Computed values

SrGa4 intermetallic (I4/mmm) | WC | density of states within about 0.2 eV of the Fermi energy: 0.218 states/eV per atom
LiPN2 (I-42d), +2% uniaxial strain along [100], other dimensions held | r²SCAN | conduction-band effective mass: 0.45 m0
zinc-blende ZnS, +2% biaxial strain in the (001) plane, other dimensions held | GGA-PBEsol | calculated Eg: 1.88 eV [observed: unstrained ZnS (cubic, F-43m): band gap = 3.8 eV (single crystal)]
B2 ScCu (Pm-3m) | GGA-PBEsol | ρ(300 K): 21.6 micro-ohm cm
fluorite-type PtAl2, on the lattice of PtGa2 | GGA-PBE | density of states within about 0.2 eV of the Fermi energy: 0.405 states/eV per atom | mean carrier speed at the Fermi energy: 9.876 10⁵ m/s
gold sulfide Au2S (Pn-3m), at 1 GPa | PET-MAD-S 1.6 (machine-learned potential) | cell volume per atom: 24.5 Å³ per atom [observed: Au2S (Pn-3m) at ambient pressure: volume = 21.09 Å³/atom (diffraction)]
silver zinc nitride AgZnN (F-43m) | r2SCAN+rVV10 | calculated Eg: 0.00 eV
rock-salt ScP (Fm-3m) | GGA-PBEsol | ΔEf: -1.54 eV/atom [observed: formation enthalpy = -343 kJ/mol (298 K, Knudsen effusion at 1767-2209 K)]